DFT results

compound  symmetry  case  lab value  theory  remark  result
Pt2AuLi3  #123  at 3 GPa  -  r²SCAN  doubtful  lattice constant c 10.81 Å
BaPdO3  #194  -  -  r²SCAN  -  density 6.542 g/cm³; mean distance to the nearest neighbour 2.182 Å; lattice constant a 5.704 Å; lattice constant c 5.257 Å; mean distance from Pd to its 6 nearest neighbours 2.014 Å
ordered Ba0.5Sr0.25Ca0.25  #35  -  -  vdW-DF3-opt1  doubtful  mean Fermi velocity 2.256 10⁵ m/s
CuSnPTe  #160  -  -  PET-MAD-S 1.6 (machine-learned potential)  -  elastic constant C44 18.94 GPa; Poisson's ratio (Hill average) 0.334; longitudinal speed of sound in a polycrystal 4.008 km/s; transverse speed of sound in a polycrystal 2.001 km/s; elastic Debye temperature 226.2 K
CaZrGeO5  C2/c  -0.8% biaxial strain in the (001) plane  -  r2SCAN+SOC  -  calculated smallest direct gap 4.592 eV
Ca3AlO  #221  -  -  PET-OMAD-S (machine-learned potential)  -  shear modulus (Hill average) 37.25 GPa; Young's modulus (Hill average) 90.49 GPa; elastic constant C11 86.07 GPa; elastic constant C12 36.28 GPa; elastic constant C44 48.79 GPa; Poisson's ratio (Hill average) 0.215
platinum digermanide (PtGe2)  #225  -  -  GGA-PBEsol  -  density of states within about 0.2 eV of the Fermi level 0.449 states/eV per atom; mean Fermi velocity 7.246 10⁵ m/s; shear modulus (Hill average) 14.45 GPa; Young's modulus (Hill average) 41.81 GPa; elastic constant C11 156.0 GPa; elastic constant C12 118.7 GPa
MoNi3  Pm-3n  -  MoNi3 (Pmmn): volume 11.90 Å³/atom (diffraction)  MS1  -  volume 11.7 Å³ per atom
Rb4HCl3  #65  -  -  RS-DDH  -  calculated band gap 6.63 eV
BaSr2SnO  #123  -  -  HLE17  -  calculated band gap 0.00 eV
CaPbMo2O8  #82  -  -  PBEsol+U  doubtful: it includes the strain energy of another functional's geometry  energy of mixing from PbMoO4 and CaMoO4 in the I41/a structure 8.349 meV/atom
BeCdSe2  #8  -  -  r²SCAN  -  lowest optical phonon at the zone centre (negative if imaginary) 39.66 cm⁻¹; mean electronic relative permittivity 6.150; long-wavelength refractive index (mean over directions) 2.480
WCo  #51  -  -  HSE  -  calculated band gap 0.00 eV
SrLi2GeS2Se2  #5  -  -  r²SCAN  -  lowest optical phonon at the zone centre (negative if imaginary) 86.55 cm⁻¹
ordered Ga1.5Al0.5NAs  #8  -  -  PET-OMat-S (machine-learned potential)  without LO-TO splitting  top optical phonon 514 cm⁻¹
RbLaIn2I6  R3  -  -  GGA-PBEsol  -  bulk modulus 11 GPa
DySc4  #139  -  -  MACE-MPA-0 (machine-learned potential)  -  elastic constant C44 40.53 GPa; Poisson's ratio (Hill average) 0.274; longitudinal speed of sound in a polycrystal 4.360 km/s; transverse speed of sound in a polycrystal 2.432 km/s; elastic Debye temperature 272.2 K
gallium orthoniobate (GaNbO4)  #216  +0.75% uniaxial strain along [110]  -  HSE  -  calculated smallest direct gap 6.564 eV
K6O2Se  #162  -  -  mBJ  -  mean electron mass 0.59 electron masses
ordered Cd0.6Zn0.4S0.8Se0.2  #160  -  -  HSE  -  volume 23.8 Å³ per atom
ordered Ag2Si0.5Ge0.5Se2.5S0.5  #8  -  -  SevenNet-l3i5 (machine-learned potential)  -  energy of formation -0.23 eV per atom
Co2Ga2Ge  P-3m1  -  -  GGA-PBEsol  -  bulk modulus 164 GPa
ordered Na1.75Li0.25O  #215  -  -  GGA-PBEsol  -  highest zone-centre vibration of the computed cell 378.3 cm⁻¹
SrVP2O8  #12  -  -  PET-OMat-S (machine-learned potential)  -  shear modulus (Hill average) 45.75 GPa; Young's modulus (Hill average) 112.6 GPa; Poisson's ratio (Hill average) 0.231; longitudinal speed of sound in a polycrystal 6.189 km/s; transverse speed of sound in a polycrystal 3.662 km/s; elastic Debye temperature 509.4 K